First-principles data

formula & symmetry & system & observed & theory & remark & calculated band gap [eV] \\
\hline
BaCuSF & P4/nmm & structure relaxed at the r²SCAN level & band gap = 3.2 eV (298 K, bulk sample, undoped) & HISS & - & 3.2 \\
NaIn(TeO3)2 & Pbca & on the r2SCAN structure & - & HISS & - & 5.0 \\
Os$_{2}$Si$_{3}$ & Pbcn & - & band gap = 2.3 eV (direct, approximate) & HSE06, corrected for spin-orbit coupling & - & 1.4 \\
Ba$_{2}$B$_{6}$O$_{9}$(OH)$_{4}$ & P2$_{1}$ & structure relaxed at the r²SCAN level & - & DD-r2SCANH with spin-orbit coupling & - & 9.4 \\
HgCl$_{2}$ & Pnma & r2SCAN+rVV10 optimized structure & band gap = 4.4 eV & DD-RSH-CAM with spin-orbit coupling & - & 5.5 \\
Nd$_{3}$Te$_{4}$ & I$\bar{4}$3d & - & - & HSEsol & 4f levels left out & 0.0 \\
blue vitriol (CuSO$_{4}$·5H$_{2}$O) & - & - & - & r2SCAN+U+rVV10 & - & 2.7 \\
SrBi2Nb2O9 & Cmc21 & - & band gap = 3.43 eV (orthorhombic) & AM05 & - & 2.5 \\
CsIO$_{3}$ & R3m & - & band gap = 4.2 eV (powder) & PBE+D3 & - & 3.0 \\
NH$_{4}$Cl & P$\bar{4}$3m & - & - & BLYP & - & 4.6 \\
Pd(IO3)2 & Pbca & on the r2SCAN+rVV10 structure & - & DD-r2SCANH with spin-orbit coupling & - & 3.2 \\
defect chalcopyrite ZnGa$_{2}$S$_{4}$ & I$\bar{4}$ & - & - & PBE0 & - & 4.2 \\